DFT results

At the DFT (LDA) level, Pb$_4$As$_2$O in I4/mmm shows a volume per atom of 25 Å³ per atom.
According to DFT-PBEsol, BaZnCO3F2 in P63/m (+3% biaxial strain in the (10-10) plane) has a volume per atom of 13 Å³ per atom. In the lab, unstrained BaZnCO3F2 (P63/m) shows a volume of 12.56 Å³/atom (diffraction).
At the DFT-PBE level, YAl5N6 in P3m1 shows a volume per atom of 12 Å³ per atom.
According to DFT-r2SCAN, NdGa$_3$ in Pm-3m has a volume per atom of 20 Å³ per atom.
At the DFT-PBE level, Au$_2$In$_2$SnSb in Pmm2 shows a volume per atom of 26 Å³ per atom.
According to DFT-PBE, MAX-phase Ta$_2$GaC has a volume per atom of 14 Å³ per atom.
According to PET-MAD-S 1.6 (machine-learned potential), LiPbP in P4$_2$/mmc has a volume per atom of 26 Å³ per atom.
According to DFT-PBE, MnCoP in P-62m ((0001) plane strained biaxially by +1.2%) has a volume per atom of 11 Å³ per atom. When unstrained MnCoP (Pnma) is measured, the volume is 11.68 Å³/atom (diffraction).
According to DFT (LDA), BaSrTi2O6 in P4/mmm has a volume per atom of 12 Å³ per atom.
According to DFT-PBE, Ge$_5$Sn in I-4m2 (+0.75% [001] uniaxial strain) has a volume per atom of 26 Å³ per atom.
At the PBE+D3(BJ) level, ordered W$_{0.5}$Mo$_{0.5}$Se$_{1.75}$Te$_{0.25}$ in Pm shows a volume per atom of 20 Å³ per atom.
At the PBE+D3(BJ) level, NbPt$_2$SeTe$_5$ in P3m1 shows a volume per atom of 24 Å³ per atom.